Task: estimate the PBE result for perovskite potassium cobalt fluoride [Pm-3m] (remark: the highest of several).
Answer: ν_LO(Γ) 460 cm-1

Q: What does MS2 give for tetragonal sodium thiophosphate?
A: The V/N is 21.1 A^3/atom.
Experiment gives Na3PS4 (P-421c) a volume of 21.44 Å³/atom (300 K, diffraction).

Q: What does r2SCAN+rVV10 give for lutetium cobalt boride (LuCo3B2) [P6/mmm]?
A: The unit cell dimension a is 4.958 Å and the c-axis length is 2.923 Å.
Experiment gives LuCo3B2 (P6/mmm) a = 4.959, c = 3.035 Å (298 K).

Task: estimate the BEEF-vdW result for europium iridium silicide (EuIr2Si2) [I4/mmm].
Answer: V/N 17.4 A^3/atom
In the lab, EuIr2Si2 (I4/mmm) shows a volume of 16.78 Å³/atom (diffraction).

Task: estimate the revTPSS result for ZrSiS [P4/nmm].
Answer: elastic constant C33 218 GPa, elastic constant C44 93.5 GPa and elastic constant C66 139 GPa

Task: estimate the HSE06+D3 result for gadolinium nitride (GdN) [Fm-3m].
Answer: theoretical band-gap energy 0.00 eV
As measured, GdN (Fm-3m) has a band gap of 0.95 eV (film, 95 nm, optical absorption).

Task: estimate the PBEsol, Reuss's bound at 300 K, on the crystal relaxed again in that result for gamma-titanium aluminide.
Answer: bulk modulus 116 GPa
In the lab, TiAl (γ, P4/mmm) shows a bulk modulus of 110 GPa (298 K).

Q: What does BEEF-vdW give for spinel CdFe2O4 [Fd-3m]?
A: The enthalpy of formation is -1.20 eV/atom.
Experiment gives it a formation enthalpy of -1065 kJ/mol (298 K).